Calculated properties

VTe₄ (P4/mcc, No. 124), compare: elements | DFT-LDA | volume in the local-density approximation 26.42 A^3/atom | E_f (LDA) -0.185 eV atom⁻¹ | largest atomic magnetic moment in the local density approximation 0.00 μ_B
chalcopyrite CuGaTe₂, compare: mixture | DFT-LDA | volume in the local-density approximation 25.91 A^3/atom | E_f (LDA) -0.227 eV atom⁻¹; vs lab value: formation enthalpy -168.2 kJ/mol
CaAl₂O₄ (P2₁, No. 4), compare: structure | DFT-LDA | volume in the local-density approximation 12.24 A^3/atom | E_f (LDA) -3.363 eV atom⁻¹; vs lab value: CaAl2O4 (P21/c): volume 12.76 Å³/atom (diffraction), formation enthalpy -2327 kJ/mol (298 K)
Zr₁₅N₁₆ (P-1, No. 2), compare: elements | DFT-LDA | volume in the local-density approximation 11.86 A^3/atom | E_f (LDA) -2.090 eV atom⁻¹